DFT results

compound	space group	system	theory	remark	result	measured
rhombohedral BiAlBr6	R-3, no. 148	-	SevenNet-0 (machine-learned potential)	-	elastic stiffness constant C44 17.54 GPa; Hill-averaged Poisson ratio 0.190; speed of sound (longitudinal, polycrystalline) 2.684 km s⁻¹; S-wave velocity of the polycrystalline material 1.661 km s⁻¹; θ_D from the mean sound velocity 171.9 K	-
tetragonal Sr3MnFeO7	I4mm, no. 107	-	HSE06 hybrid DFT	-	density of electronic states g(E) within roughly 0.4 eV on either side of the Fermi level 0.062 states/eV per atom; spin polarization around the Fermi energy 99.94 %; largest atomic spin magnetic moment 3.536 μB	-
triclinic C6H4F8N2O6	P-1, no. 2	-	rVV10	-	volume per atom 10.5 Å3/atom	volume = 11.69 Å³/atom (293 K, diffraction)
cubic MnFe2Si	Fm-3m, no. 225	+1.5% biaxial strain in the (001) plane	r2SCAN meta-GGA	doubtful: the run may have ended in a false, metastable or unconverged electronic or spin state	volume per atom 11.0 Å3/atom	unstrained MnFe2Si (Fm-3m): volume = 10.92 Å³/atom (diffraction)
K3AlF6	R-3	-	SOGGA	-	electron effective mass m* 0.55 m0	-
monoclinic Fe2Pt3Co7	C2/m, no. 12	-	EAM (force field)	without LO-TO splitting	highest-frequency Γ mode without LO–TO splitting 276 cm-1	-
cubic double perovskite ScPb2TaO6	-	at 12 GPa	r2SCAN meta-GGA	-	theoretical energy band gap 3.09 eV	-
tetragonal AuIn3As2S2	P-4m2, no. 115	-	DFT-LDA	-	theoretical energy band gap 0.00 eV	-